Formula, Symmetry, Method, Remark, B0 [GPa], measured
La2CoIr3B4C2, P4_2/mcm, MACE-MPA-0 (machine-learned potential), -, 178, -
CrRu2ZnN, P4/mmm, PBEsol, doubtful, 244, -
Cr2N (dichromium nitride), Pbcn, r2SCAN, -, 301, "Cr2N (P-31m): bulk modulus 275 GPa (powder, synchrotron X-ray diffraction in a diamond anvil cell)"
intermetallic HfIr2Cu, P4/mmm, PET-MAD-S 1.6 (machine-learned potential), -, 236, -
Mg6SnO8, Fm-3m, MACE-MPA-0 (machine-learned potential), -, 128, -
Sc2NiGa, P4/mmm, PBEsol, "doubtful: differences from other cells or methods may come from unequal k-meshes, smearings or other settings", 100, -
double perovskite Ba2MnMoO6, -, r2SCAN, -, 136, -
copper tin antimonide (CuSnSb), F-43m, PBEsol, -, 75, -
vanadium tungsten boride (VWB4), Pmma, r2SCAN, -, 317, -
Si3Ge7, I-4m2, PET-OMat-S (machine-learned potential), -, 65, -
intermetallic CaLi2Al, P6_3/mmc, PET-OMAD-S (machine-learned potential), -, 24, -
intermetallic Ta4Mo, I4/m, PET-OMat-S (machine-learned potential), -, 197, -
Rb2SnH5F, I4mm, r2SCAN, -, 16, -
intermetallic TiPtAu7, Imm2, EAM (force field), doubtful: it relaxed to a cell whose proportions differ from the given one's by over 8%, 154, -
intermetallic Mg2Cu, Fm-3m, LDA, -, 47, -
titanium germanide (Ti2Ge3), C2/m, PET-OMat-S (machine-learned potential), -, 100, -
Sr4PbSnS6, C2/m, PET-MAD-S 1.6 (machine-learned potential), -, 53, -
zinc tin chloride (ZnSnCl6), P-3, PET-MAD-S 1.6+D3(BJ) (machine-learned potential), -, 23, -
barium strontium oxide (BaSr2O3), C2/m, PBEsol, -, 87, -
intermetallic Y3Pd2Al, P4/mmm, SevenNet-0 (machine-learned potential), -, 77, -
Os2BC3, Fmm2, PBEsol, -, 214, -
Li2CuIn, F-43m, PBEsol, -, 54, -
Ti2TaIr, P42/mmc, PET-MAD-S 1.6 (machine-learned potential), -, 170, -
rubidium sodium iron bromide (Rb2NaFeBr6), Fm-3m, PET-OMat-S (machine-learned potential), not the ground state, 17, -
intermetallic VPt, P4/mmm, HSE06, -, 276, -
Mg4La4CdAg3In4, P-43m, HSE06, -, 54, -
Ti2Co3Al, R-3m, PBEsol, -, 196, -
Cd3Zn3S4Se2, C2/m, MACE-MPA-0+D3(BJ) (machine-learned potential), -, 74, -
intermetallic Ni7Ag4, C2/m, SevenNet-l3i5 (machine-learned potential), -, 146, -
CdMg7S6Se2, P3m1, r2SCAN, -, 58, -
BaCaAsBr, R-3m, PBEsol, -, 32, -
BeSnPSb, Cc, PET-MAD-S 1.6 (machine-learned potential), -, 61, -